When orthorhombic Ta<sub>4</sub>CuNiAl<sub>4</sub> (No. 38) is calculated with DFT (PBEsol), the atomic volume is 15.1 Å3/atom.
When trigonal silver aluminium sulfide (No. 156) ((10-10)-plane biaxial strain: +1%) is calculated with DFT-LDA, the atomic volume is 17.6 Å3/atom. Experimentally, unstrained AgAlS2 (P3m1) has a volume of 18.14 Å³/atom (diffraction).
When triclinic MgCdZnS<sub>3</sub> (No. 1) is calculated with MACE-MPA-0+D3(BJ) (machine-learned potential), the atomic volume is 22.2 Å3/atom.
We ran PET-MAD-S 1.6 (machine-learned potential) on tetragonal In<sub>2</sub>At<sub>3</sub> (No. 141) and found that its atomic volume is 41.8 Å3/atom.
When CuPt-ordered In<sub>0.5</sub>Al<sub>0.5</sub>P ((0001)-plane biaxial strain: -1%) is calculated with PET-OMat-S+D3(BJ) (machine-learned potential), the atomic volume is 22.4 Å3/atom.
When hcp vanadium is calculated with DFT (r2SCAN), the atomic volume is 13.7 Å3/atom. Experiment gives V (Im-3m) a volume of 13.85 Å³/atom (300 K, diffraction).
We ran r²SCAN+D3(BJ) on rhombohedral ordered Sc<sub>0.4</sub>In<sub>0.4</sub>Al<sub>0.2</sub>N (No. 160) and found that its atomic volume is 11.1 Å3/atom.
When SbPO4 (Cmcm) is calculated with DFT (r2SCAN), the atomic volume is 13.9 Å3/atom.
We ran HISS on tetragonal LuIr<sub>2</sub>B<sub>2</sub>N (No. 139) and found that its atomic volume is 11.9 Å3/atom.
When cubic Ba<sub>2</sub>Sb (No. 225) is calculated with PET-OMAD-S (machine-learned potential), the atomic volume is 44.9 Å3/atom.
We ran DFT (PBEsol) on orthorhombic RuPtCuAl (No. 47) and found that its atomic volume is 13.2 Å3/atom.
We ran DFT (r2SCAN) on AuAgZn2 (Fm-3m) and found that its atomic volume is 15.5 Å3/atom. In the lab, it shows a volume of 15.60 Å³/atom (diffraction).
We ran TM on hexagonal Zr<sub>2</sub>GeN (No. 194) and found that its atomic volume is 15.7 Å3/atom.
We ran DFT (PBEsol) on rhombohedral Mg<sub>2</sub>Hg<sub>5</sub>S<sub>7</sub> (No. 160) and found that its atomic volume is 24.5 Å3/atom.
When rhombohedral ordered PbS<sub>0.25</sub>Se<sub>0.5</sub>Te<sub>0.25</sub> (No. 160) is calculated with DFT (r2SCAN), the atomic volume is 30.0 Å3/atom.
We ran DFT-LDA on Ta3NbRh4 (I4/mmm) and found that its atomic volume is 15.0 Å3/atom.